DFT results

crystal, space group, system, method, remark, average volume per atom [Å³/atom], experimental value
Ca2Au2PBi, P3m1, at 4 GPa, optB86b-vdW, -, 21.7, -
Cl6 Cs2 Si1, "Fm-3m, No. 225", -, PET-MAD-S 1.6 (machine-learned potential), -, 30.2, -
Al3 As1 In1 P3, "Amm2, No. 38", at a pressure of 1 GPa, PBEsol, -, 21.9, -
Ag1 Ga2 Li1 Te4, "I-4, No. 82", uniaxial strain ∥ [110]: +2.4%, PBEsol, -, 29.7, -
rocksalt InN, -, -, LDA, -, 12.2, InN (P63mc): volume 15.39 Å³/atom (diffraction)
Zn6Se5O, Pm, -, SOGGA, -, 20.2, -
Cu2 S3 Sn1, "Cc, No. 9", at a pressure of 6 GPa, HISS, -, 18.7, "Cu2 S3 Sn1 (Cc) at ambient pressure: volume 20.06 Å³/atom (293 K, diffraction)"
Sc2 Te3, "R-3, No. 148", -, PBEsol, -, 28.9, "Sc2 Te3 (Fddd): volume 29.41 Å³/atom (298 K, diffraction)"
Nb1 V5, "P-3m1, No. 164", -, BEEF-vdW, -, 14.3, -
Rh1 Ti3 Zn2, "P4mm, No. 99", -, HSE06, -, 15.3, -
galena (PbS), -, uniaxial strain ∥ [110]: +1%, optB88-vdW, -, 28.2, "unstrained PbS (Fm-3m): volume 25.98 Å³/atom (200 K, diffraction)"
Be5 Mg1 S2 Te4, "P3m1, No. 156", uniaxial strain ∥ [0001]: -1.5%, PBEsol, -, 20.7, -
F1 Rb3 Se1, "Pm-3m, No. 221", -, LDA, -, 28.3, -
Cu2 Sn1 Te3, "Imm2, No. 44", under biaxial strain of +0.8% in the (001) plane, HSE12s, -, 29.4, -
In2GaN3, P-3m1, +1% biaxial strain in the (0001) plane, GFN1-xTB (tight binding), -, 13.2, -
Be1 O1, "F-43m, No. 216", -, rSCAN, -, 6.8, Be1 O1 (P63mc): volume 6.90 Å³/atom (diffraction)
TlIn3H4S4, P1, -, rVV10, -, 22.9, -
Ca2ScTaO6, P4/mmm, -, PBEsol, -, 12.8, -
Al1 Cu1 Ni2, "P4/mmm, No. 123", -, SOGGA11, -, 12.4, -
Br1 Cs1 F2, "R-3m, No. 166", under biaxial strain of -0.75% in the (0001) plane, AM05, -, 24.7, -
F1 Nb1 O4 Zr1, "P222_1, No. 17", -, PBEsol, -, 13.2, -
B2 Nb4 Sn1 Te1, "P-6m2, No. 187", uniaxial strain ∥ [11-20]: +2.4%, r2SCAN+SOC, -, 16.9, -
C2 Hf1 Mo1, "P6_3/mmc, No. 194", -, PBEsol, -, 11.0, -
O4 Si1 Ti1, "Pnc2, No. 30", -, rigid-ion Morse (force field), doubtful: it relaxed to a cell whose proportions differ from the given one's by over 8%, 9.8, -
PbCd4Se5, I-4, -, PBEsol, -, 30.0, -
Al3 As2 In3 N3 Sb1, "Cm, No. 8", -, PBEsol, -, 19.1, -
Ti2CO, R3m, -, r2SCAN+D3(BJ), -, 9.9, -
Ag1 La1 Mg1 Si2, "I-4m2, No. 119", -, mBEEF, -, 20.1, -
Al5 As2 Sb3, "R3m, No. 160", -, HSE06, -, 26.7, -
Mg6 O7 Zn1, "I4/mmm, No. 139", under biaxial strain of +2.4% in the (110) plane, r2SCAN, -, 9.6, -
Al3 As4 Ga5 P3 Sb1, "Pm, No. 6", -, r2SCAN, -, 22.6, -
Ge4 S4 Se1 Sn2 Te1, "Cm, No. 8", under biaxial strain of -1% in the (001) plane, r2SCAN, doubtful: it relaxed to a cell whose proportions differ from the given one's by over 8%, 24.1, -